First-principles data

sinoite (disilicon dinitride oxide), -1.2% biaxial strain in the (010) plane
functional: PBEsol
calculated band gap: 5.14 eV

Pb5C3Ge2 (space group P3m1), at 3 GPa
functional: LDA
calculated band gap: 0.00 eV

In2AlN3 (space group Cc)
functional: GLLB-SC
calculated band gap: 1.64 eV

W6C5 (space group C2/m)
functional: LDA
calculated band gap: 0.00 eV

HgTe (space group P3221), +2% biaxial strain in the (0001) plane
functional: HSE06@PBE
calculated band gap: 1.33 eV
observed: unstrained HgTe (phase not stated): band gap = 0.0 eV (zero-gap material)

InAu2Sb (space group P2_1/m)
functional: AM05
calculated band gap: 0.00 eV

Co7Ru (space group P4/mmm)
functional: LDA
calculated band gap: 0.00 eV

KBBF (KBe2BO3F2) (space group R32), -2.25% biaxial strain in the (0001) plane, other dimensions held
functional: PBE0@PBE
calculated band gap: 8.58 eV
observed: unstrained KBe2BO3F2 (R32): optical gap = 8.43 eV (UV absorption edge)

beta-trisilicon tetranitride, +3.6% uniaxial strain along [1-100], other dimensions held
functional: HSE06@PBE
calculated band gap: 5.67 eV
observed: unstrained Si3N4 (amorphous): band gap = 5.0 eV (stoichiometric)

thortveitite (Sc2Si2O7) (space group C2/m)
functional: PBE
calculated band gap: 4.33 eV

ZrS3 (space group P21/m)
functional: GW (G0W0@PBE)
calculated band gap: 2.00 eV
observed: band gap = 2.0 eV (roughly, at an unstated temperature)

Zr2SrBaO6 (space group Cmmm)
functional: PBEsol
calculated band gap: 3.13 eV

AlB7N8 (space group P-6m2)
functional: HSE06@PBE
calculated band gap: 4.15 eV

InGaO3 (space group Cm), -0.8% uniaxial strain along [001]
functional: PBE
calculated band gap: 1.28 eV
observed: unstrained InGaO3 (β-Ga2O3 type, C2/m): band gap = 3.3 eV (approximate)

cubic perovskite rubidium trifluorozincate
functional: revPBE
calculated band gap: 4.02 eV

PdNi3 (space group Cmmm), -1.2% biaxial strain in the (100) plane
functional: PBE
calculated band gap: 0.00 eV

RbGaO2 (space group Fd-3m), +2% biaxial strain in the (001) plane, other dimensions held
functional: PBEsol
calculated band gap: 2.31 eV

GaSb (space group I-4m2)
functional: HSE06
calculated band gap: 0.00 eV
observed: GaSb (sphalerite, F-43m): band gap = 0.72 eV

Se (space group C2/m)
functional: HSE06
calculated band gap: 0.00 eV
observed: Se (P3121): band gap = 1.74 eV

FeMnV2 (space group P4/mmm)
functional: vdW-DF-C09
calculated band gap: 0.00 eV

C40 CrSi2 (space group P6222), +3% uniaxial strain along [0001]
functional: HSE06
calculated band gap: 1.44 eV
observed: unstrained CrSi2 (P6222): band gap = 0.35 eV

Sc2O3 (space group P-4m2)
functional: PBE
calculated band gap: 1.94 eV
observed: Sc2O3 (cubic, Ia-3): band gap = 6.0 eV

Nb2BiAgO7 (space group I-4m2), at 2.5 GPa
functional: HSE06+D3(BJ)-ATM
calculated band gap: 2.36 eV

ordered Mg0.5Zn0.5O (space group P3m1), P3m1 order with 50% unlike pairs
functional: PBE0@PBE
calculated band gap: 4.34 eV
observed: Mg0.5Zn0.5O (alloy, P63mc): band gap = 4.5 eV (film)